2H-tin disulfide [P3̄m1, no. 164], -1.6% biaxial strain in the (0001) plane; HSE06@PBE; computed band gap: 2.15 eV; vs measured: unstrained SnS2 (P-3m1): band gap 2.28 eV (single crystal, XPS and inverse photoemission)
H₄NBr phase IV; HSE06 hybrid DFT; computed band gap: 5.47 eV
ordered CdSe₀.₄Te₀.₆ [Cm, no. 8]; HSE06@PBE; computed band gap: 1.18 eV; vs measured: CdSe0.4Te0.6 (alloy): band gap 1.32 eV (minimum of gap versus composition)
Ti₂LaKO₆ [Pmm2, no. 25]; DFT (PBE); computed band gap: 2.13 eV
ordered ZnS₀.₈₇₅Se₀.₁₂₅ [P3m1, no. 156]; DFT (PBEsol); computed band gap: 1.55 eV
rhombohedral cesium germanium iodide; DFT-LDA (remark: doubtful: the gap is so narrow that the bands may be crossed or inverted); computed band gap: 0.14 eV; vs measured: band gap 1.6 eV
ordered In₀.₄Al₀.₆P [Imm2, no. 44], -2% biaxial strain in the (100) plane; HSE06@PBE; computed band gap: 1.87 eV
MgZn3O4 [Pc]; HSE06@PBE; computed band gap: 3.16 eV; vs measured: Mg0.25Zn0.75O (alloy, wurtzite, P63mc): band gap 3.8 eV (film, 300 K, optical absorption)
CdKSb [P4/nmm, no. 129], -3% biaxial strain in the (001) plane; B3LYP; computed band gap: 0.91 eV
lead(II) oxide (PbO), atomically thin sheet, +0.5% uniaxial strain along a shortest lattice vector; rev-vdW-DF2; computed band gap: 2.61 eV
NbSnS4, sheet; PBEsol+SOC; computed band gap: 0.00 eV
NiCoGe₂ [Pmc2₁, no. 26]; WC; computed band gap: 0.00 eV
GePbO₂ [P4mm, no. 99]; HSE06@PBE; computed band gap: 1.68 eV
Li2MnO2F [Cc], +2% biaxial strain in the (001) plane, other dimensions held; r2SCAN meta-GGA; computed band gap: 0.45 eV
LuAP (LuAlO₃) [R3c, no. 161]; HSE06@PBE; computed band gap: 6.98 eV
1T-tin diselenide, +1.5% uniaxial strain along [11-20]; HSE06@PBE; computed band gap: 0.78 eV; vs measured: unstrained SnSe2 (P-3m1): band gap 1.02 eV
Ce₂BeAs₂Te [P6̄m2, no. 187]; DFT (PBEsol); computed band gap: 0.00 eV
GeSn₂S₃Se₃ [P3m1, no. 156]; PBE+D3(BJ); computed band gap: 0.21 eV
AlGa₄InN₆ [P3m1, no. 156]; PBE0@PBE; computed band gap: 2.49 eV
ordered W₀.₇₅Mo₀.₂₅Se₂ [Imm2, no. 44], -4.5% biaxial strain in the (010) plane; GFN1-xTB (tight binding); computed band gap: 1.00 eV
tetragonal yttrium oxychloride [P4/nmm, no. 129], +1.12% shear strain between [001] and [100]; HSE06 hybrid DFT; computed band gap: 6.53 eV
Ti2AlS4 [Fd-3m], at 9 GPa; GFN1-xTB (tight binding); computed band gap: 0.00 eV
AlGa₃In₂N₆ [P3m1, no. 156]; PBE0; computed band gap: 2.86 eV
Ca3In [Fm-3m]; revTPSS; computed band gap: 0.00 eV
cubic perovskite yttrium orthoaluminate, at 7.5 GPa; WC; computed band gap: 2.85 eV
SnSiO4 [Cmmm], at 3 GPa; r2SCAN meta-GGA; computed band gap: 3.01 eV
InSbSeTe₂, atomically thin sheet; HSE06@PBE; computed band gap: 1.19 eV
Ba2YTaO6 [Fm-3m]; DFT (PBEsol); computed band gap: 3.37 eV; vs measured: band gap 4.6 eV (powder, diffuse reflectance)
LaKSiS₄ [P2₁/m, no. 11], +2.4% biaxial strain in the (001) plane; HSE06@PBE; computed band gap: 3.91 eV
Al₂InScS₆ [R3, no. 146]; WC; computed band gap: 1.89 eV
ordered Ge₀.₂₅Si₀.₇₅ [Fmm2, no. 42]; optB88-vdW; computed band gap: 0.16 eV
MoTaSi2 [Pmm2], at 2.5 GPa; r2SCAN meta-GGA; computed band gap: 0.00 eV